According to hybrid DFT (HSE06), SnZn$_{2}$SiAs$_{4}$ [I-42m] (P = 1 GPa) has a volume of 23 Å³ per atom. According to hybrid DFT (HSE06), WZr$_{2}$ [C2/m] has a volume of 20 Å³ per atom. According to DFT (r2SCAN), ZnPtSi [P4/nmm] has a volume of 16 Å³ per atom. At the DFT-PBEsol level, MoAgLiO$_{4}$ [I-4] shows a volume of 15 Å³ per atom. According to DFT (r2SCAN), hcp Zn [P63/mmc] has a volume of 14 Å³ per atom. Experimentally, Zn (P63/mmc) has a volume of 15.21 Å³/atom (diffraction). At the MACE-MPA-0 (machine-learned potential) level, AlCoMn$_{2}$ [F-43m] (-0.5% [001] uniaxial strain) shows a volume of 12 Å³ per atom. At the DFT (r2SCAN) level, Cs2CdZn2O4 [C2/m] shows a volume of 17 Å³ per atom. At the DFT (r2SCAN) level, TiSi$_{6}$C$_{7}$ [R3m] shows a volume of 11 Å³ per atom. According to rVV10, Si2Sb2TeSe5 [P1] (at 1 GPa) has a volume of 27 Å³ per atom. At the PET-OMAD-S (machine-learned potential) level, dicobalt nitride [Pnnm] (biaxially strained by +2.4% in the (001) plane) shows a volume of 9 Å³ per atom. Experimentally, unstrained Co2N (Pnnm) has a volume of 9.52 Å³/atom (diffraction). At the rev-vdW-DF2 level, SnCdSe$_{2}$ [C2/m] shows a volume of 26 Å³ per atom. At the hybrid DFT (HSE06) level, In$_{2}$AgPSe$_{2}$ [I-4m2] (biaxially strained by -1% in the (001) plane) shows a volume of 27 Å³ per atom. At the rev-vdW-DF2 level, Lu$_{2}$La$_{2}$S$_{4}$TeSe [C2] shows a volume of 30 Å³ per atom. According to DFT-PBEsol, SnCd3SSe3 [R3m] (at 0.5 GPa) has a volume of 22 Å³ per atom. According to MACE-MPA-0+D3(BJ) (machine-learned potential), GaCaH$_{5}$ [P2$_{1}$] has a volume of 11 Å³ per atom. According to DFT-PBEsol, Ga$_{2}$MgSiO$_{6}$ [I4/m] has a volume of 10 Å³ per atom.